DFT results

1. Zr3WRu2Si3 in Amm2: DFT-PBE mean atomic volume 16.3 Å3/atom
2. tetragonal FeTe in P4/nmm, #129: rev-vdW-DF2 density of states within about 0.2 eV of the Fermi energy 0.724 states/eV per atom, avg. Fermi velocity v_F 2.886 10⁵ m/s, spin polarization P close to the Fermi level 15.66 %, highest spin moment of any atom 1.967 μ_B; vs lab value: ordered moment 2 μB (for Fe, approximate, slightly off-stoichiometric)
3. Zr2N2S in P-3m1, #164, +2.4% (11-20) biaxial strain: DFT-PBE conduction-band effective mass 0.43 m0
4. D019 Co3W in P6_3/mmc, #194: DFT-PBEsol net magnetic moment μ 0.19 μB/atom
5. lead telluride PbTe in P6_3/mmc, #194: HSE06@PBE calculated lowest direct bandgap 1.464 eV; vs lab value: PbTe (rocksalt, Fm-3m): smallest direct gap 0.32 eV (300 K, direct)
6. NbSi2C3 in I-4m2, #119, -1% uniaxial deformation along [001]: LAK density of states within about 0.2 eV of the Fermi energy 0.440 states/eV per atom
7. platinum palladium nickel silicide Pt2PdNiSi4 in Pm, #6: MACE-MPA-0 (machine-learned potential) modulus of rigidity (Hill average) 70.97 GPa, Young's modulus E in the Hill approximation 187.1 GPa
8. cubic TiH2: DFT-PBE cell length a 4.423 Å, mass density 3.830 g cm⁻³, mean nearest-neighbour distance 1.915 Å, d_min(Ti–first shell) 1.915 Å, maximum first-shell bond length around titanium 1.915 Å; vs lab value: a = 4.453 Å (powder, 295 K, X-ray diffraction), density 3.752 g/cm³ (fcc)
9. rhombohedral Sb in R-3m, #166: MS2 (remark: doubtful: the k-mesh, or the interpolation on it, may be too coarse) density of states within about 0.4 eV of the Fermi energy 0.222 states/eV per atom
10. La2AlGaS6 in P4/mmm: MACE-MPA-0 (machine-learned potential) mean atomic volume 20.8 Å3/atom
11. tetragonal BaO2 in I4/mmm: DFT-PBE mass density 5.442 g cm⁻³, mean nearest-neighbour distance 1.907 Å, cell length a 3.853 Å, mean distance between the barium site and the 10 closest atoms 2.807 Å; vs lab value: density 5.43 g/cm³ (tetragonal), a = 5.351 Å (tetragonal)
12. PdCu3 in Pm-3m, on the lattice of PdAu3: DFT-PBEsol density of states within about 0.2 eV of the Fermi energy 0.418 states/eV per atom, avg. Fermi velocity v_F 6.646 10⁵ m/s
13. barium silicide Ba3Si2 in P4_32_12, #96: DFT-PBEsol (remark: doubtful) conduction-band effective mass 0.92 m0
14. tungsten titanium oxide WTiO4 in Cmmm, #65, +2.4% uniaxial deformation along [001]: DFT-PBE density of states within about 0.2 eV of the Fermi energy 0.683 states/eV per atom, strain energy 5.234 meV atom⁻¹, uniaxial stress (+ tensile, − compressive) 6.208 GPa
15. magnesium titanium oxide MgTiO3 in C2/m, #12, +1% (001) biaxial strain: rSCAN harmonic average of the effective mass of holes over crystal directions 2.462 m0
16. Ta3Nb2C5 in Cm, +1% uniaxial strain along [001]: SevenNet-l3i5 (machine-learned potential) strain energy 1.157 meV atom⁻¹, uniaxial stress (+ tensile, − compressive) 3.149 GPa